Al2GaN4Y (P3m1, #156), on the lattice of InGaAl2N4 by rSCAN => electron band mass 0.30 m_e
ordered Sn0.75Ge0.25S2 (P2/m, #10), on the lattice of Sn3GeSe8 by PBE+D3 => electron band mass 0.24 m_e
NaAlZr2O6 (P4/mmm) by MACE-MPA-0 (machine-learned potential) (remark: without LO-TO splitting) => ω_max(Γ) 774 cm-1
Ba3HfO9Ti2 (Cmm2, #35) by rVV10 => formation energy per atom -3.4 eV/atom
beta-bismuth(I) iodide by r²SCAN+D3(BJ) (remark: doubtful) => hole conductivity effective mass (directional harmonic mean) 0.494 m_e
TaReSi (Ima2) by LAK => average DOS within approximately ±0.4 eV of the Fermi level 0.368 states/eV per atom
AgCo (P-6m2, #187) by DFT-PBEsol => average DOS within approximately ±0.2 eV of the Fermi level 1.176 states/eV per atom, mean Fermi velocity ⟨v_F⟩ 2.961 10⁵ m/s, electron spin polarization in an energy window around E_F -74.89 %, highest spin magnetic moment among all atomic sites 1.874 Bohr magnetons
YAl3B2N6 (P3m1) by PET-MAD-S 1.6 (machine-learned potential) => lowest zone-center optical phonon frequency (negative if imaginary) -47.97 cm-1
Al3Cd3InO12Sc2 (Cm, #8) by DFT-PBEsol => formation energy per atom -2.4 eV/atom
HfVTiN3 (P-3m1), P-3m1 order with 0% unlike pairs by PET-OMat-S (machine-learned potential) => formation energy per atom -1.5 eV/atom
NbWMo2S8 (Imm2), +1% biaxial strain in the (010) plane, other dimensions held by r²SCAN+D3(BJ) => mean nearest-neighbor separation 2.416 Å, minimum distance from S to its nearest neighbors 2.404 Å, longest center-to-vertex distance in the S coordination polyhedron 2.467 Å
GaVC2 (P63mc) by DFT-PBE => unit-cell parameter a 3.314 Å, c lattice constant 10.53 Å, calculated density 4.798 g/cm³, mean nearest-neighbor separation 1.925 Å
TiSiO4 (titanium orthosilicate) (P2_1/c, #14) by DFT-PBEsol => cell volume per atom 9 Å³/atom
zinc-blende CdSe (F-43m), -0.75% biaxial strain in the (111) plane by Stillinger-Weber (force field) => cell volume per atom 27 Å³/atom [experiment: unstrained CdSe (P63mc): volume 28.05 Å³/atom (diffraction)]
CdFeTe2 (P-4m2, #115) by DFT-PBE => unit-cell parameter a 4.465 Å, c lattice constant 6.301 Å, calculated density 5.598 g/cm³, mean nearest-neighbor separation 2.677 Å, minimum distance from Te to its nearest neighbors 2.616 Å, longest center-to-vertex distance in the Te coordination polyhedron 2.860 Å
BaCo2Mn2O8 (C2/m, #12) by DFT-r2SCAN => net spin moment 0.0 μB/atom
ordered Na0.25Li0.75H (Pmmm, #47), -1.5% biaxial strain in the (100) plane by DFT (LDA) => electron band mass 0.35 m_e
Ag4NBr (P-43m) by PET-OMat-S (machine-learned potential) => c11 19.02 GPa, c12 45.88 GPa, c44 -1.28 GPa
BiSbSe3 (R3m, #160), at 8 GPa by DFT (LDA) => cell volume per atom 23 Å³/atom
Bi2Cu3PS6 (P-3m1, #164) by DFT-PBE => formation energy per atom -0.1 eV/atom
Ni2Co3Al5 (P-6m2) by DFT (LDA) => net spin moment 0.5 μB/atom
PTaC2 (P63mc) by PBE+D3(BJ) => calculated density 8.480 g/cm³, mean nearest-neighbor separation 1.859 Å, unit-cell parameter a 3.037 Å, c lattice constant 11.57 Å, ⟨d⟩ from the P site to its 3 NNs 1.825 Å
GaAl2As3 (Cc) by HSE06@PBE => computed lowest direct bandgap 2.264 eV
Rb2HfCl6 (rubidium hexachlorohafnate) (Fm-3m, #225), on the lattice of Cs2HfCl6 by DFT-PBEsol => VRH shear modulus G 6.31 GPa, Hill-averaged Young's modulus 15.77 GPa, c11 17.14 GPa, c12 7.14 GPa, c44 7.38 GPa